DFT results

LDA run on MgSnO2 in P4mm, at 4 GPa finished: volume = 14.6 Å³/atom
r2SCAN run on L10 FeNi, -0.5% biaxial strain in the (001) plane finished: volume = 11.1 Å³/atom; vs measured: unstrained FeNi (P4/mmm): volume 11.49 Å³/atom (diffraction)
MACE-MPA-0 (machine-learned potential) run on MgZn6O7 in R3m finished: volume = 12.4 Å³/atom
PBEsol run on rutile-type tungsten dioxide, -1% biaxial strain in the (110) plane finished: volume = 10.7 Å³/atom; vs measured: unstrained WO2 (P21/c): volume 11.09 Å³/atom (diffraction)
PBEsol run on Pt3Pd3Si2 in Pmmm finished: volume = 14.1 Å³/atom
PET-OMat-S (machine-learned potential) run on ZrHfSi2O8 in C222 finished: volume = 11.6 Å³/atom
GFN1-xTB (tight binding) run on GaIn5PAs5 in P3m1 finished: volume = 26.8 Å³/atom
SevenNet-0 (machine-learned potential) run on NbTiBa2O6 in P4/mmm, +1% uniaxial strain along [100] finished: volume = 13.9 Å³/atom
PBE run on ZnCaO2 in Cm finished: volume = 14.5 Å³/atom
MEAM (force field) run on Ni2CoMn in Pmmm, -0.5% uniaxial strain along [100] finished: volume = 11.3 Å³/atom
PBEsol run on cubic AgRb2SbCl6 finished: volume = 28.9 Å³/atom
r2SCAN run on Ga4Ti5 in P63/mcm, +1% uniaxial strain along [0001] finished: volume = 16.0 Å³/atom; vs measured: unstrained Ga4Ti5 (P63/mcm): volume 16.21 Å³/atom (diffraction)